Calculated properties

Task: estimate the r2SCAN result for YNi2Ge2 [I4/mmm].
Answer: plasma frequency 4.93 eV, square root of the mean-square Fermi velocity 5.00 ×10⁵ m/s, figure of merit ρ0λ 11.2 ×10⁻¹⁶ Ω m², minimum unscreened plasma frequency 4.46 eV, ωp,max 5.76 eV and electrical resistivity times electron mean free path (ρ·λ) for transport along the best axis 9.25 ×10⁻¹⁶ Ω m²

Q: What does r2SCAN give for V3Se4 [C2/m]?
A: The plasma frequency is 0.66 eV, the square root of the mean-square Fermi velocity is 1.90 ×10⁵ m/s, the figure of merit ρ0λ is 234 ×10⁻¹⁶ Ω m², the minimum unscreened plasma frequency is 0.36 eV, the ωp,max is 0.97 eV and the electrical resistivity times electron mean free path (ρ·λ) for transport along the best axis is 114 ×10⁻¹⁶ Ω m².

Task: estimate the r2SCAN result for Al₃Ag₄Y₂ [Fmmm, #69].
Answer: plasma frequency 4.29 eV, square root of the mean-square Fermi velocity 6.38 ×10⁵ m/s, figure of merit ρ0λ 18.1 ×10⁻¹⁶ Ω m², minimum unscreened plasma frequency 3.70 eV, ωp,max 4.56 eV and electrical resistivity times electron mean free path (ρ·λ) for transport along the best axis 16.2 ×10⁻¹⁶ Ω m²

Task: estimate the r2SCAN result for Pt₄Fe₅ [I4/mmm, #139].
Answer: plasma frequency 5.57 eV, square root of the mean-square Fermi velocity 5.50 ×10⁵ m/s, figure of merit ρ0λ 11.6 ×10⁻¹⁶ Ω m², minimum unscreened plasma frequency 5.41 eV, ωp,max 5.87 eV and electrical resistivity times electron mean free path (ρ·λ) for transport along the best axis 8.30 ×10⁻¹⁶ Ω m²

Q: What does r2SCAN give for AlGa₃Sr₂ [P6̄m2, #187]?
A: The plasma frequency is 3.66 eV, the square root of the mean-square Fermi velocity is 5.63 ×10⁵ m/s, the figure of merit ρ0λ is 22.2 ×10⁻¹⁶ Ω m², the minimum unscreened plasma frequency is 2.54 eV, the ωp,max is 4.10 eV and the electrical resistivity times electron mean free path (ρ·λ) for transport along the best axis is 18.0 ×10⁻¹⁶ Ω m².

Task: estimate the r2SCAN result for Sn₄GaNi₃Y₂ [P4̄m2, #115].
Answer: plasma frequency 3.99 eV, square root of the mean-square Fermi velocity 5.76 ×10⁵ m/s, figure of merit ρ0λ 18.7 ×10⁻¹⁶ Ω m², minimum unscreened plasma frequency 2.77 eV, ωp,max 4.47 eV and electrical resistivity times electron mean free path (ρ·λ) for transport along the best axis 15.2 ×10⁻¹⁶ Ω m²

Task: estimate the r2SCAN result for Pd₆CrV [P4/mmm, #123].
Answer: plasma frequency 3.65 eV, square root of the mean-square Fermi velocity 2.69 ×10⁵ m/s, figure of merit ρ0λ 11.4 ×10⁻¹⁶ Ω m², minimum unscreened plasma frequency 3.01 eV, ωp,max 3.94 eV and electrical resistivity times electron mean free path (ρ·λ) for transport along the best axis 9.84 ×10⁻¹⁶ Ω m²

Q: What does r2SCAN give for Cu₅Ge₄ [C2, #5]?
A: The plasma frequency is 5.33 eV, the square root of the mean-square Fermi velocity is 6.76 ×10⁵ m/s, the figure of merit ρ0λ is 12.7 ×10⁻¹⁶ Ω m², the minimum unscreened plasma frequency is 4.73 eV, the ωp,max is 5.74 eV and the electrical resistivity times electron mean free path (ρ·λ) for transport along the best axis is 11.4 ×10⁻¹⁶ Ω m².

Q: What does r2SCAN give for ZnPtMg₆ [I4/mmm, #139]?
A: The plasma frequency is 6.47 eV, the square root of the mean-square Fermi velocity is 10.2 ×10⁵ m/s, the figure of merit ρ0λ is 12.6 ×10⁻¹⁶ Ω m², the minimum unscreened plasma frequency is 5.45 eV, the ωp,max is 6.93 eV and the electrical resistivity times electron mean free path (ρ·λ) for transport along the best axis is 11.4 ×10⁻¹⁶ Ω m².

Q: What does r2SCAN+rVV10 give for Bi₄Ni₂Mg [Cmcm, #63]?
A: The plasma frequency is 4.21 eV, the square root of the mean-square Fermi velocity is 6.32 ×10⁵ m/s, the figure of merit ρ0λ is 18.8 ×10⁻¹⁶ Ω m², the minimum unscreened plasma frequency is 3.04 eV, the ωp,max is 4.70 eV and the electrical resistivity times electron mean free path (ρ·λ) for transport along the best axis is 15.0 ×10⁻¹⁶ Ω m².

Q: What does r2SCAN give for Pd₄Sr₃Ge₄ [Immm, #71]?
A: The plasma frequency is 3.85 eV, the square root of the mean-square Fermi velocity is 5.35 ×10⁵ m/s, the figure of merit ρ0λ is 18.8 ×10⁻¹⁶ Ω m², the minimum unscreened plasma frequency is 2.38 eV, the ωp,max is 4.76 eV and the electrical resistivity times electron mean free path (ρ·λ) for transport along the best axis is 12.9 ×10⁻¹⁶ Ω m².

Q: What does r2SCAN give for Rh₂CrTi₃ [Cmmm, #65]?
A: The plasma frequency is 3.34 eV, the square root of the mean-square Fermi velocity is 4.19 ×10⁵ m/s, the figure of merit ρ0λ is 20.1 ×10⁻¹⁶ Ω m², the minimum unscreened plasma frequency is 2.90 eV, the ωp,max is 3.69 eV and the electrical resistivity times electron mean free path (ρ·λ) for transport along the best axis is 15.2 ×10⁻¹⁶ Ω m².

Experimentally, CoPdO2 (R-3m) has a plasma energy of 0.285 eV (single crystal, along c, 295 K, polarized reflectance).
Task: estimate the r2SCAN+U result for delafossite palladium cobaltate [R3̄m, #166].
Answer: plasma frequency 3.89 eV, square root of the mean-square Fermi velocity 7.20 ×10⁵ m/s, figure of merit ρ0λ 23.4 ×10⁻¹⁶ Ω m², minimum unscreened plasma frequency 0.40 eV, ωp,max 4.76 eV and electrical resistivity times electron mean free path (ρ·λ) for transport along the best axis 15.6 ×10⁻¹⁶ Ω m²

Q: What does r2SCAN give for Sn [I41/amd]?
A: The plasma frequency is 9.11 eV, the square root of the mean-square Fermi velocity is 12.6 ×10⁵ m/s, the figure of merit ρ0λ is 8.20 ×10⁻¹⁶ Ω m², the minimum unscreened plasma frequency is 8.91 eV, the ωp,max is 9.21 eV and the electrical resistivity times electron mean free path (ρ·λ) for transport along the best axis is 8.06 ×10⁻¹⁶ Ω m².

Q: What does r2SCAN give for HfNi₂Ge [P6₃/mmc, #194]?
A: The plasma frequency is 3.87 eV, the square root of the mean-square Fermi velocity is 3.23 ×10⁵ m/s, the figure of merit ρ0λ is 13.1 ×10⁻¹⁶ Ω m², the minimum unscreened plasma frequency is 2.40 eV, the ωp,max is 4.42 eV and the electrical resistivity times electron mean free path (ρ·λ) for transport along the best axis is 11.2 ×10⁻¹⁶ Ω m².

Q: What does r2SCAN+rVV10 give for Bi₂AgLa [P4/nmm, #129]?
A: The plasma frequency is 4.46 eV, the square root of the mean-square Fermi velocity is 7.52 ×10⁵ m/s, the figure of merit ρ0λ is 23.7 ×10⁻¹⁶ Ω m², the minimum unscreened plasma frequency is 1.63 eV, the ωp,max is 5.33 eV and the electrical resistivity times electron mean free path (ρ·λ) for transport along the best axis is 17.4 ×10⁻¹⁶ Ω m².

Q: What does r2SCAN give for GaAu₈Cu₆ [R3̄, #148]?
A: The plasma frequency is 6.28 eV, the square root of the mean-square Fermi velocity is 9.08 ×10⁵ m/s, the figure of merit ρ0λ is 11.9 ×10⁻¹⁶ Ω m², the minimum unscreened plasma frequency is 5.63 eV, the ωp,max is 6.58 eV and the electrical resistivity times electron mean free path (ρ·λ) for transport along the best axis is 10.9 ×10⁻¹⁶ Ω m².

Task: estimate the r2SCAN result for Co₄Mn₃V [I4/mmm, #139].
Answer: plasma frequency 2.36 eV, square root of the mean-square Fermi velocity 3.53 ×10⁵ m/s, figure of merit ρ0λ 34.6 ×10⁻¹⁶ Ω m², minimum unscreened plasma frequency 2.02 eV, ωp,max 2.51 eV and electrical resistivity times electron mean free path (ρ·λ) for transport along the best axis 30.7 ×10⁻¹⁶ Ω m²

Q: What does r2SCAN give for SnRh₂Ca₂ [Immm, #71]?
A: The plasma frequency is 4.59 eV, the square root of the mean-square Fermi velocity is 5.39 ×10⁵ m/s, the figure of merit ρ0λ is 13.6 ×10⁻¹⁶ Ω m², the minimum unscreened plasma frequency is 3.28 eV, the ωp,max is 5.86 eV and the electrical resistivity times electron mean free path (ρ·λ) for transport along the best axis is 9.42 ×10⁻¹⁶ Ω m².

Q: What does r2SCAN give for Ir₂BaP₂ [C2/c, #15]?
A: The plasma frequency is 2.32 eV, the square root of the mean-square Fermi velocity is 4.00 ×10⁵ m/s, the figure of merit ρ0λ is 38.1 ×10⁻¹⁶ Ω m², the minimum unscreened plasma frequency is 1.89 eV, the ωp,max is 2.89 eV and the electrical resistivity times electron mean free path (ρ·λ) for transport along the best axis is 25.0 ×10⁻¹⁶ Ω m².

Task: estimate the r2SCAN result for Y2Ag [Pnma].
Answer: plasma frequency 1.97 eV, square root of the mean-square Fermi velocity 2.15 ×10⁵ m/s, figure of merit ρ0λ 30.8 ×10⁻¹⁶ Ω m², minimum unscreened plasma frequency 1.80 eV, ωp,max 2.26 eV and electrical resistivity times electron mean free path (ρ·λ) for transport along the best axis 22.9 ×10⁻¹⁶ Ω m²

Task: estimate the r2SCAN result for Ga₂Au₄La₃ [C2/m, #12].
Answer: plasma frequency 3.56 eV, square root of the mean-square Fermi velocity 3.98 ×10⁵ m/s, figure of merit ρ0λ 17.0 ×10⁻¹⁶ Ω m², minimum unscreened plasma frequency 3.25 eV, ωp,max 3.76 eV and electrical resistivity times electron mean free path (ρ·λ) for transport along the best axis 16.4 ×10⁻¹⁶ Ω m²

Task: estimate the r2SCAN result for Zn₅Au₃ [C2/m, #12].
Answer: plasma frequency 5.24 eV, square root of the mean-square Fermi velocity 10.9 ×10⁵ m/s, figure of merit ρ0λ 20.8 ×10⁻¹⁶ Ω m², minimum unscreened plasma frequency 5.11 eV, ωp,max 5.44 eV and electrical resistivity times electron mean free path (ρ·λ) for transport along the best axis 18.4 ×10⁻¹⁶ Ω m²

Task: estimate the r2SCAN result for Sr6Ca7 [R-3m].
Answer: plasma frequency 1.20 eV, square root of the mean-square Fermi velocity 2.27 ×10⁵ m/s, figure of merit ρ0λ 85.9 ×10⁻¹⁶ Ω m², minimum unscreened plasma frequency 1.08 eV, ωp,max 1.26 eV and electrical resistivity times electron mean free path (ρ·λ) for transport along the best axis 81.6 ×10⁻¹⁶ Ω m²